AsGa₃PSb in P3m1, No. 156, +1.5% isotropic strain within the (0001) plane by PBE -> electronic DOS in a window of about ±0.2 eV centered on the Fermi energy 0.033 states/eV per atom
B₂Ru₅Ta₃ in P4/mbm, No. 127, uniaxial ε_[110] = -3.6%, ε_⊥ = 0 by r2SCAN -> electronic DOS in a window of about ±0.4 eV centered on the Fermi energy 0.222 states/eV per atom
AlGa₂P₃ in P3m1, No. 156 by PBEsol -> calculated smallest direct gap 1.880 eV
Sb₂SeTe₂, nanosheet, biaxial in-plane strain ε = +3.6% by PBEsol -> calculated bandgap energy 0.5 eV
N₂TiV in Pmm2, No. 25, +1% isotropic strain within the (010) plane by r2SCAN -> longest V–X distance (X = first-shell neighbor) 2.108 Å, perpendicular strain ε_⊥ along the (010) normal -0.535 %
BaAu4Bi2 in R-3m, -1% biaxial strain in the (0001) plane by PBE -> calculated bandgap energy 0.0 eV
AgScSe₂ in I4₁/amd, No. 141, [110] axis strained uniaxially by -1% by RPBE -> calculated smallest direct gap 1.080 eV
FeIr₃Ni₂ in P3m1, No. 156 by RPBE -> electronic DOS in a window of about ±0.2 eV centered on the Fermi energy 1.602 states/eV per atom
Ge3Sn3N8 in P-6 by PET-OMat-S (machine-learned potential) -> elastic tensor component C44 40.91 GPa, Hill-averaged Poisson ratio 0.273, Vickers hardness H_V from an empirical formula 7.516 GPa, isotropic aggregate V_P 5.360 km s⁻¹, v_t (polycrystal) 2.995 km s⁻¹, θ_D from the mean sound velocity 405.5 K
InGaO3 in I4/mcm by SevenNet-0 (machine-learned potential) -> cell volume per atom 11 Å³ per atom; vs measured: InGaO3 (P63/mmc): volume 11.42 Å³/atom (diffraction)
Se₄TaZr, nanosheet by PW91 -> electronic DOS in a window of about ±0.2 eV centered on the Fermi energy 0.380 states/eV per atom
O₅SbTa in I4mm, No. 107 by r2SCAN+rVV10 (remark: doubtful) -> harmonic mean of the directional hole effective masses 1.445 m0
HgSiNP in P3m1 by PBEsol (remark: doubtful: the gap is so narrow that the bands may be crossed or inverted) -> calculated bandgap energy 0.0 eV
CuCo₂O₄ (copper cobaltite) in R3m, No. 160, [0001] axis strained uniaxially by +1% by PBEsol -> lattice constant a 5.627 Å, unit-cell parameter c 14.25 Å, D_calc 6.258 g/cm3, ⟨d_NN⟩ 1.890 Å, minimum first-shell coordination distance d_min of Cu 1.926 Å, longest Cu–X distance (X = first-shell neighbor) 2.005 Å
BiSbSnTe₄ in R3m, No. 160 by rev-vdW-DF2 -> D_calc 6.806 g/cm3, ⟨d_NN⟩ 3.073 Å, lattice constant a 4.402 Å, unit-cell parameter c 41.86 Å, average distance from the Te site to its first coordination shell 3.121 Å
Ca in Im-3m by LDA -> cell volume per atom 38 Å³ per atom; vs measured: Ca (Fm-3m): volume 43.93 Å³/atom (298 K, diffraction)